Calculated properties

We ran HSE06 on Ga15Sn8IrO32 (P1) and found that its calculated band-gap energy is 2.12 eV.

When AlGeTe (R-3m) is calculated with HSE06, the calculated band-gap energy is 1.20 eV.

We ran G0W0 with spin-orbit coupling on Sb4Se3S3 (Pmc21) and found that its calculated band-gap energy is 1.47 eV. As measured, Sb4Se3S3 (alloy, Pnma) has a band gap of 1.33 eV (nanostructure, optical absorption).

We ran HSE06 on Pb2TeCl2 (Pnma) and found that its calculated band-gap energy is 2.00 eV.

When NaY4Cu3W8O32 (C2) is calculated with HSE06, the calculated band-gap energy is 2.53 eV.

When CuCdAlTe3 (I-42d) is calculated with DD-r2SCANH with spin-orbit coupling, the calculated band-gap energy is 1.85 eV.

When NiVO4 (C2/c) is calculated with HSE06, the calculated band-gap energy is 2.04 eV.

We ran HSE06 on K4Sn3Se8 (Ccce) and found that its calculated band-gap energy is 2.42 eV.